First-principles data

When a tin-on-indium substitution (Sn_In) in InPt5As (P4/mmm, No. 123) (1 in every 4 substituted) is calculated with DFT (PBE), the unit-cell parameter a is 4.055 angstrom, the unit cell dimension c is 7.181 angstrom, the average nearest-neighbor distance at the 12-coordinate dopant site is 2.876 angstrom and the relative change in volume per atom is 0.207 %. We ran DFT (PBE) on a bismuth-on-silicon substitution (Bi_Si) in Ni3CoSi8 (Pm-3m, No. 221) (1 in every 16 substituted) and found that its substitutional energy is 3.10 eV. When the (010) surface of W2GeSi3 (Cmmm) (7.9 Å film) is calculated with DFT (PBE), the work function φ is 4.43 eV. When NiCdCl4 (C2/m, No. 12) is calculated with rVV10, the unit-cell parameter a is 11.53 angstrom, the cell length b is 3.669 angstrom, the unit cell dimension c is 6.492 angstrom, the calculated density is 3.860 g/cm^3, the average nearest-neighbor distance is 2.480 angstrom and the conventional unit cell angle β is 101.4 degrees. When a nitrogen-on-oxygen substitution (N_O) (next to 1 Hf, 1 Ti and 1 Zr) in TiZrHf2O8 (C222, No. 21) (1 in every 32 substituted) is calculated with DFT (PBEsol), the substitutional energy is 5.32 eV. When Zn4Cd2PtPdSc4 (Cm, No. 8) is calculated with DFT (PBE) (remark: doubtful: the average over energy may be far from the value at the Fermi level itself, and can even change the other way), the DOS within ~0.4 eV of EF is 0.779 states/eV per atom. When the (010) surface of NiSb2 (Pnnm) (9.4 Å film) is calculated with DFT-LDA, the DOS within ~0.2 eV of EF is 0.534 states/eV per atom. When a (11-20) slab of CSi3 (R3m, No. 160) (6.6 Å thick film) is calculated with DFT (PBE), the work function φ is 4.77 eV. When a (010) slab of Mo2W3 (Fmmm, No. 69) (6.7 Å thick film) is calculated with DFT (PBEsol), the DOS within ~0.2 eV of EF is 0.877 states/eV per atom. When HfZr2Ti3H6 (Pm) is calculated with revPBE, the DOS within ~0.4 eV of EF is 0.614 states/eV per atom. When Si3Ge5 (P1) is calculated with optB86b-vdW, the DOS within ~0.4 eV of EF is 0.169 states/eV per atom. We ran DFT (PBEsol) on a neutral carbon monovacancy (V_C) (next to 3 Si and 1 Sn) in GeSi3C3Sn (P3m1, No. 156) (calculated in a cell of 32 atoms) and found that its DOS within ~0.4 eV of EF is 0.201 states/eV per atom. When a two-dimensional (2D) nanosheet of Al2TeSe (R3m, No. 160) (4-layer-thick film) is calculated with PBE+D3(BJ), the theoretical electronic band gap is 0.95 eV. We ran DFT (PBEsol) on a (010) slab of VTa4C5 (Immm, No. 71) (8.8 Å thick film) and found that its DOS within ~0.2 eV of EF is 0.391 states/eV per atom. When a (11-20) slab of Sc2CSe (P3m1, No. 156) (3.8 Å thick film) is calculated with DFT (PBE), the average nearest-neighbor distance is 2.358 angstrom, the height difference between the highest and lowest nuclei in the film is 2.217 angstrom and the shortest interatomic distance is 2.221 angstrom. When a neutral arsenic monovacancy (V_As) (site 1 of 4) in Ga5PAs4 (Cm, No. 8) (calculated in a cell of 30 atoms) is calculated with PBE0 (remark: doubtful), the net μ_spin per cell is 1 μ_B and the largest local spin magnetic moment μ_spin is 0.133 μ_B. When a sheet of WSSe (P-3m1) (3 layers) is calculated with PBE+D3(BJ), the electron band mass is 0.56 mₑ. We ran PBE+D3 on a two-dimensional (2D) nanosheet of Pb3GeI8 and found that its theoretical electronic band gap is 2.31 eV. When Pt7Au (Fm-3m) is calculated with DFT (PBEsol), the DOS within ~0.4 eV of EF is 1.292 states/eV per atom. When CrCuS2 (R3m, No. 160) is calculated with mBJ, the largest local spin magnetic moment μ_spin is 2.755 μ_B. Experiment gives it an ordered moment of 2.37 μB (for Cr, by neutron diffraction). When a (001) slab of scheelite-type MoSrO4 (12.2 Å thick film) is calculated with DFT (PBE), the CBM depth below vacuum is 3.54 eV. We ran DFT-LDA on Mg4Cs8SbAs3I4 (P1, No. 1) and found that its calculated density is 4.111 g/cm^3, its average nearest-neighbor distance is 3.050 angstrom, its unit-cell parameter a is 9.046 angstrom, its cell length b is 9.189 angstrom, its unit cell dimension c is 10.47 angstrom and its average distance from As to its 2 nearest neighbors is 2.518 angstrom. When ZnMg3S4 (P-6m2, No. 187) is calculated with DFT (PBEsol), the unit-cell parameter a is 4.220 angstrom, the unit cell dimension c is 10.57 angstrom, the calculated density is 2.715 g/cm^3, the average nearest-neighbor distance is 2.436 angstrom and the shortest interatomic distance is 2.436 angstrom. When HfSi2N4 (R3m, No. 160) is calculated with DFT (PBEsol), the volume is 10.2 A^3/atom.